Calculated properties

formula; symmetry; measured; theory; remark; result
Cl2 F2 In2 Mn1; C2/m; -; r2SCAN+U+rVV10; -; calculated minimum direct energy gap 2.65 eV
C16H8N4; P2_1/c; -; r2SCAN+rVV10; -; calculated minimum direct energy gap 1.92 eV
H5 Na2 Rh1; Pnma; -; DFT-HSE06; -; "calculated minimum direct energy gap 4.09 eV; calculated electronic band gap E_g with SOC included 3.88 eV"
Cr1 Sb1 Se3; P2_1/m; Cr1 Sb1 Se3 (Pnma): band gap = 0.7 eV (polycrystal, resistivity against temperature); DFT-HSE06; -; "calculated minimum direct energy gap 0.63 eV; calculated electronic band gap E_g with SOC included 0.40 eV"
Rb2NaAuF6; I4/m; -; DFT-HSE06; -; "calculated minimum direct energy gap 3.47 eV; calculated electronic band gap E_g with SOC included 3.49 eV; calculated E_g^dir (with SOC) 3.52 eV"
Cs1 Gd1 S1 Se1; P-6m2; -; DFT-HSE06; -; calculated minimum direct energy gap 2.79 eV
CuC2N8·H2O; C2/c; -; DFT-HSE06; -; calculated minimum direct energy gap 4.40 eV
Cs2ZnBr4; Pnma; -; DFT-HSE06; -; "calculated minimum direct energy gap 5.16 eV; calculated electronic band gap E_g with SOC included 5.04 eV; calculated E_g^dir (with SOC) 5.04 eV"
Ag1 F5 Sc1; Immm; -; DFT-r2SCAN; -; calculated minimum direct energy gap 1.10 eV
Ho3 Pa1 S8 Tl3; R-3m; -; DFT-HSE06; 4f levels left out; calculated minimum direct energy gap 1.91 eV
H7 N2 O5 P1 V1; P2_1; -; r2SCAN+U+rVV10; -; calculated minimum direct energy gap 2.56 eV
C18H4Cl4N4S4; P-1; -; DFT-HSE06; -; "calculated minimum direct energy gap 1.97 eV; calculated electronic band gap E_g with SOC included 1.83 eV"
Gd2Ti2O7 pyrochlore; -; band gap = 3.5 eV (cubic pyrochlore); DFT-HSE06; -; calculated minimum direct energy gap 4.50 eV
K2 O7 P2 Sn1; P2_1/c; -; DFT-HSE06; -; "calculated minimum direct energy gap 5.39 eV; calculated electronic band gap E_g with SOC included 5.31 eV; calculated E_g^dir (with SOC) 5.37 eV"
Cs1 O8 Ru1 S2; R-3; -; DFT-HSE06; -; calculated minimum direct energy gap 2.72 eV
Br3 Cl5 Pu3; P-62m; -; DFT-HSE06; -; calculated minimum direct energy gap 0.19 eV
MgPdO3; R3c; -; DFT-HSE06; -; "calculated minimum direct energy gap 2.14 eV; calculated electronic band gap E_g with SOC included 2.14 eV"
Au1 In3 Na3 O8; C2/m; -; DFT-HSE06; -; "calculated minimum direct energy gap 2.11 eV; calculated electronic band gap E_g with SOC included 1.70 eV"
F1 La1 O4 Ru1; C2/m; -; DFT-HSE06; -; calculated minimum direct energy gap 2.35 eV
Ag2 Ba1 Cr1 S4; I222; -; DFT-HSE06; -; calculated minimum direct energy gap 0.70 eV
Ir1 O6 Pb1 Pd1; P-31c; -; DFT-HSE06; -; calculated minimum direct energy gap 0.71 eV
Ba1 O12 Pu3 Rb4; Im-3m; -; DFT-HSE06; -; calculated minimum direct energy gap 2.14 eV
AgSbSe2; R-3m; AgSbSe2 (Fm-3m): band gap = 0.58 eV (298 K); DFT-HSE06; -; "calculated minimum direct energy gap 0.97 eV; calculated electronic band gap E_g with SOC included 0.22 eV; calculated E_g^dir (with SOC) 0.90 eV"
C20H40CuN6O6; P-1; -; DFT-HSE06; -; calculated minimum direct energy gap 4.31 eV